Computed values

tetragonal In2ScYN4 in #139, under 8 GPa; DFT-HSE06; calculated smallest direct gap: 1.567 eV
trigonal B3As2Sb in #156; DFT-HSE06; calculated smallest direct gap: 2.334 eV
trigonal SnCaTeO6 in #149; HISS+SOC; calculated smallest direct gap: 5.841 eV
K2Ca2PAs in P4mm; DFT-HSE06; calculated smallest direct gap: 2.334 eV
monoclinic K3GeSe3 in #12, (010) plane strained biaxially by -3.6%; evGW@r2SCAN; calculated smallest direct gap: 4.221 eV
AlB2N2P in I-4m2, -1.5% uniaxial strain along [001]; MS2; calculated smallest direct gap: 1.753 eV
hexagonal ZnS in #186, under 10 GPa; DFT-HSE06; calculated smallest direct gap: 3.811 eV; vs experiment: ZnS (β, F-43m) at ambient pressure: band gap = 3.54 eV (300 K)
orthorhombic PtRb2S2 in #71; WC; calculated smallest direct gap: 1.812 eV
monoclinic AlLaTe2 in #6, -3.6% strain along the [001] axis, no transverse cell relaxation; evGW@r2SCAN; calculated smallest direct gap: 0.840 eV
tetragonal ZrCs2Br5I in #107; GW (G0W0 from PBE); calculated smallest direct gap: 4.506 eV
Bi2Ti4O11 in C2/m, +2% biaxial strain in the (001) plane, other dimensions held; DFT-PBEsol; calculated smallest direct gap: 2.418 eV
triclinic Zn2Cd4Se2Te3S in #1, (100) plane strained biaxially by +2%; DFT-PBEsol; calculated smallest direct gap: 0.676 eV
cubic ZnPbK2F6 in #225; DFT (LDA); calculated smallest direct gap: 4.381 eV
tetragonal HgNa2Se2 in #139, (001) plane strained biaxially by +0.8%; DFT (LDA); calculated smallest direct gap: 1.282 eV
trigonal Ga2B6N5P3 in #156, with the lattice vectors of Al2B6N5P3; GFN1-xTB (tight binding); calculated smallest direct gap: 0.150 eV
cubic IrHfLiGe in #216, with the lattice vectors of LiHfIrSi; DFT-HSE06; calculated smallest direct gap: 2.727 eV
LiNbSeO6 in R3; DFT-HSE06; calculated smallest direct gap: 3.625 eV
orthorhombic ordered Hg0.25Mg0.75Te in #38; DFT-HSE06; calculated smallest direct gap: 1.696 eV
MgCd4S3Te2 in R3m; DFT-HSE06; calculated smallest direct gap: 0.989 eV; directionally averaged hole effective mass (harmonic mean): 0.360 m₀
CuPt-ordered InAlP2 in R3m, -1% biaxial strain in the (0001) plane; DFT-HSE06; calculated smallest direct gap: 2.485 eV; E_strain: 2.622 meV atom⁻¹; avg. in-plane stress (+ = tension): -1.751 GPa; vs experiment: Al0.5In0.5P (alloy, F-43m): smallest direct gap = 2.69 eV (film, 5 K)
Mg2CdHgSe4 in Pm, +1.5% biaxial strain in the (100) plane; DD-RSH-CAM; calculated smallest direct gap: 2.286 eV
rhombohedral GaInO3 in #155; mTASK; calculated smallest direct gap: 3.446 eV; vs experiment: GaInO3 (β-Ga2O3 type, C2/m): band gap = 3.3 eV (approximate)
RbI2 in C2/m; DFT (LDA); calculated smallest direct gap: 1.495 eV
delafossite AgAlO2 in R-3m; evGW0@r2SCAN; calculated smallest direct gap: 4.352 eV
tetragonal In2LiSbTe2 in #119; DFT-HSE06; calculated smallest direct gap: 1.114 eV
hexagonal Al5C3N in #186, ε_biax = +3% in the (10-10) plane, all other strains zero; GW (G0W0 from PBEsol); calculated smallest direct gap: 2.436 eV
rhombohedral RhRbS2 in #160; MS1; calculated smallest direct gap: 1.824 eV
monoclinic Au2AgTeSe3I in #8; r2SCAN+D3(BJ); calculated smallest direct gap: 0.962 eV
dreyerite (VBiO4); HISS; calculated smallest direct gap: 4.373 eV
tetragonal Zn4CdSSe4 in #119; DFT (LDA) (remark: doubtful: the result may owe much to the strain of another method's geometry); calculated smallest direct gap: 0.862 eV
orthorhombic Sc2S2Se in #71, +1% strain applied along the [001] axis; TASK; calculated smallest direct gap: 2.418 eV
tetragonal W2YNaO8 in #82, with the lattice vectors of NaBiW2O8; DFT-HSE06; calculated smallest direct gap: 5.518 eV